DFT results

Task: estimate the GGA-PBEsol result for sodium hexafluoroscandate (Fm3̄m, #225).
Answer: volume 14.4 Å³ per atom
When Na3ScF6 (P21/c) is measured, the volume is 13.20 Å³/atom (diffraction).

Task: estimate the SevenNet-l3i5 (machine-learned potential) result for Ba₃ScAlO₆ (I4mm, #107).
Answer: volume 16.4 Å³ per atom

Task: estimate the r²SCAN result for NbVPt₆ (P4/mmm, #123).
Answer: volume 15.4 Å³ per atom

Q: What does r²SCAN give for ordered CoSi₀.₅Ge₀.₅ (Cm, #8) (+1.6% uniaxial strain parallel to [001])?
A: The volume is 12.3 Å³ per atom.

Task: estimate the MS-PBEl result for Pb₅SnS₅Se (Pm, #6) (-1% uniaxial strain parallel to [100]).
Answer: volume 27.1 Å³ per atom

Q: What does GGA-PBEsol give for magnesium boronitride (P4/mmm, #123) (biaxial ε∥ = -0.75%, (100) plane)?
A: The volume is 10.5 Å³ per atom.
In the lab, unstrained Mg3BN3 (P63/mmc) shows a volume of 12.46 Å³/atom (diffraction).

Q: What does TM give for lead disulfide (Fm3̄m, #225)?
A: The volume is 24.8 Å³ per atom.

Task: estimate the r²SCAN result for ordered K₀.₅Na₀.₅CuS (Pmma, #51) (Cm ordering, 57% unlike pairs).
Answer: volume 19.8 Å³ per atom

Task: estimate the r²SCAN result for RbTlSc2Te4 (P-6m2).
Answer: volume 33.1 Å³ per atom

Q: What does rev-vdW-DF2 give for germanium disulphide (Pa3̄, #205)?
A: The volume is 18.2 Å³ per atom.
In experiments on GeS2 (I-42d), the volume is 22.88 Å³/atom (diffraction).

Task: estimate the GGA-PBEsol result for Ir₄Ag₃ (I4/mmm, #139).
Answer: volume 15.2 Å³ per atom

Task: estimate the r²SCAN result for Ti5Ni3Pd3Al (Imm2) (at 12 GPa).
Answer: volume 13.3 Å³ per atom

Q: What does GGA-PBEsol give for Mn₄GaSi₃ (R3, #146)?
A: The volume is 11.7 Å³ per atom.

Q: What does rev-vdW-DF2 give for Pb₂BiTaO₆ (C2/m, #12) (biaxial ε∥ = -1%, (100) plane)?
A: The volume is 15.2 Å³ per atom.

Task: estimate the GGA-PBEsol result for CoAl₂ (I4/mmm, #139).
Answer: volume 12.6 Å³ per atom

Q: What does GFN1-xTB (tight binding) give for hexagonal diamond elemental silicon (P6₃/mmc, #194)?
A: The volume is 22.0 Å³ per atom.
Experimentally, Si (Fd-3m) has a volume of 20.02 Å³/atom (diffraction).

Q: What does GGA-PBEsol give for Pd₂CdIn₅ (Amm2, #38)?
A: The volume is 20.8 Å³ per atom.

Q: What does OFR2 give for LaCu₅ (F4̄3m, #216)?
A: The volume is 14.9 Å³ per atom.

Q: What does GGA-PBEsol give for Ga₅AlN₃As₃ (P3m1, #156)?
A: The volume is 16.4 Å³ per atom.

Task: estimate the SevenNet-0 (machine-learned potential) result for La₂LuNi₉ (R3̄m, #166).
Answer: volume 14.8 Å³ per atom

Q: What does GGA-PBEsol give for PbSe (Pm-3m) (at 4 GPa)?
A: The volume is 23.9 Å³ per atom.
When PbSe (Fm-3m) at ambient pressure is measured, the volume is 28.71 Å³/atom (diffraction).

Q: What does r2SCAN+D3(BJ) give for C₁₄H₂₂CuN₄ (P1̄, #2) (under 0.5 GPa pressure)?
A: The volume is 7.8 Å³ per atom.
In experiments on C14H22CuN4 (P-1) at ambient pressure, the volume is 8.91 Å³/atom (173 K, diffraction).

Task: estimate the SevenNet-l3i5 (machine-learned potential) result for InAl3As3Sb (Amm2).
Answer: volume 26.9 Å³ per atom

Q: What does HSE give for AuPb₄P₂ (C2/m, #12)?
A: The volume is 27.9 Å³ per atom.

Task: estimate the r2SCAN+rVV10 result for Pb₃Cd₂S₅ (I4/mmm, #139).
Answer: volume 23.9 Å³ per atom

Task: estimate the PET-OMat-S (machine-learned potential) result for V6CrMn (Cmmm).
Answer: volume 12.8 Å³ per atom

Task: estimate the MACE-MPA-0 (machine-learned potential) result for Co₂Ni₃Si₁₀ (Immm, #71).
Answer: volume 13.2 Å³ per atom

Task: estimate the r²SCAN result for ScMnCl₅ (C2/c, #15) (ferromagnetic alignment).
Answer: volume 27.9 Å³ per atom

Q: What does HSE give for magnesium orthogermanate (I4̄2d, #122) (biaxial ε∥ = -1.5%, (001) plane)?
A: The volume is 12.0 Å³ per atom.
As measured, unstrained Mg2GeO4 (Fd-3m) has a volume of 10.01 Å³/atom (diffraction).

Task: estimate the r²SCAN result for Cd₂PbS₃ (P3̄m1, #164).
Answer: volume 22.3 Å³ per atom

Task: estimate the SCAN result for body-centered cubic aluminium (under 5 GPa pressure).
Answer: volume 15.8 Å³ per atom
In experiments on Al (Fm-3m) at ambient pressure, the volume is 16.60 Å³/atom (diffraction).

Q: What does r2SCAN+rVV10 give for Nb₂Ti₃S₂Se₈ (P3m1, #156)?
A: The volume is 21.5 Å³ per atom.